DFT results

[r2SCAN] tetragonal CaPd₃ (P4̄m2, No. 115): volume = 18.0 Å³ per atom
[r2SCAN] tetragonal Ti₅(CN₂)N₅ (P4/mmm, No. 123): volume = 10.2 Å³ per atom
[r2SCAN+rVV10] HfPdPb (P4mm): volume = 21.8 Å³ per atom
[r2SCAN+rVV10] orthorhombic NbO₂I (Pnma, No. 62): volume = 19.3 Å³ per atom
[PBEsol] tetragonal ZrPd (P4/nmm, No. 129): volume = 18.1 Å³ per atom
[r2SCAN] tetragonal Pt₆P (P4/mmm, No. 123): volume = 15.3 Å³ per atom
[r2SCAN] tetragonal Ca₃Pd₁₃Sb₂ (P4/mmm, No. 123): volume = 17.8 Å³ per atom
[r2SCAN] cubic Sr₄Ti₃GeO₁₂ (Im3̄m, No. 229): volume = 11.7 Å³ per atom
[r2SCAN] La2GdAcO6 (Pm): volume = 16.4 Å³ per atom
[r2SCAN] tetragonal ThIr₂Si₂ (P4/nmm, No. 129): volume = 17.3 Å³ per atom
[r2SCAN] trigonal YCu₂HgP₂ (P3̄m1, No. 164): volume = 18.4 Å³ per atom
[r2SCAN] FeB-type LaSi (Pnma, No. 62): volume = 25.9 Å³ per atom [observed: volume 25.16 Å³/atom (diffraction)]